Calculated properties

- ScVGaAs (Pmn21), at 12 GPa: DFT-PBEsol largest As–ligand distance in the first coordination shell 3.142 Å, ΔV/V -7.866 %
- Ag1 Al1 Te2 (No. 6), [100] axis strained uniaxially by +1.5%: PET-OMat-S (machine-learned potential) strain energy 0.503 meV atom⁻¹, stress along the uniaxial loading direction (positive for tension) 0.405 GPa
- Sb (No. 166): DFT (LDA) (remark: doubtful: it includes the strain energy of another functional's geometry) energy relative to the R3̄m phase 9.69 meV atom⁻¹
- CuAu-type InGaAs₂: DFT (LDA) Hill shear modulus 33.82 GPa, E_VRH 86.82 GPa, elastic tensor component C11 116.8 GPa, elastic tensor component C12 31.97 GPa, elastic tensor component C13 51.53 GPa, elastic tensor component C33 98.11 GPa
- ZrTi3Si3Ge (Pm): DFT (LDA) ΔHf -0.84 eV atom⁻¹
- Si1 Zr1 (No. 194), -1.6% biaxial strain parallel to (0001): DFT-PBEsol strain energy 4.426 meV atom⁻¹, mean in-plane normal stress in the tension-positive convention -2.083 GPa
- Nb2 O8 Si1 Zr1 (No. 25), with the lattice vectors of Nb₂ZrTiO₈: DFT-PBE (remark: doubtful) near-Fermi-level density of states (DOS, window half-width ≈ 0.4 eV) 0.451 states/eV per atom
- Ga2 Li1 Na1 Te4 (No. 112): hybrid DFT (HSE06) computed bandgap energy 1.63 eV
- zincblende GaSb: DFT-PBE (remark: without LO-TO splitting) maximum zone-center phonon frequency (no LO-TO splitting) 210 1/cm; vs lab value: highest zone-centre phonon 225.6 cm⁻¹ (zinc blende, Raman scattering)
- wurtzite BP, at 7.5 GPa: GFN1-xTB (tight binding) volume 11.5 Å3/atom; vs lab value: BP (F-43m) at ambient pressure: volume 11.77 Å³/atom (diffraction)
- B1 C2 O1 (No. 17), with the lattice vectors of BC₂N: DFT-PBE mean NN distance 1.442 Å, average distance from the O site to its 4 nearest neighbors 1.663 Å
- Rb2PbO3 (Cmcm): DFT (r2SCAN) (remark: doubtful) orientationally averaged effective hole mass (harmonic average) 2.633 mₑ